First-principles data

silver / vdW-DF-C09 / density of electronic states g(E) within roughly 0.2 eV on either side of the Fermi level: 0.258 states/eV per atom / Fermi velocity averaged over the Fermi surface: 14.54 10⁵ m/s / polycrystalline shear modulus in the Voigt-Reuss-Hill approximation: 33.21 GPa / Young's modulus (Voigt–Reuss–Hill average): 90.77 GPa / C11: 132.1 GPa / C12: 103.8 GPa; vs measured: shear modulus 28 GPa (single crystal), Young's modulus 75.8 GPa (fcc), C11 124 GPa (single crystal, 300 K), C12 89.7 GPa (fcc, single crystal, 298 K)
cubic perovskite PbMoO3 in Pm-3m / PET-MAD-S 1.6 (machine-learned potential) / bulk modulus K: 198 GPa
Zn6SSe5 in P3m1 / Stillinger-Weber (force field) / cell volume per atom: 22 Å³/atom
ordered Ge0.375Si0.625 in Amm2, uniaxially strained by -0.8% along [010] / r²SCAN / cell volume per atom: 21 Å³/atom
ruthenium, -0.5% biaxial strain parallel to (0001) / GFN1-xTB (tight binding) / cell volume per atom: 14 Å³/atom; vs measured: unstrained Ru (P63/mmc): volume 13.55 Å³/atom (diffraction)
InBAl2As4 in Pm / LDA / calculated direct gap Eg,dir: 0.513 eV
GdBiV2O8 in I-4m2 / MACE-MPA-0 (machine-learned potential) / C44: 33.57 GPa / Poisson's ratio (Voigt–Reuss–Hill average): 0.356 / longitudinal acoustic velocity (polycrystalline average): 5.253 km s⁻¹ / isotropic aggregate VS: 2.486 km s⁻¹ / Debye temperature from elastic constants: 340.8 K
NiAs-type scandium monotelluride, +2% biaxial strain parallel to (0001) / GGA-PBE / lowest ω_opt(Γ) (< 0 if imaginary): 116.7 cm-1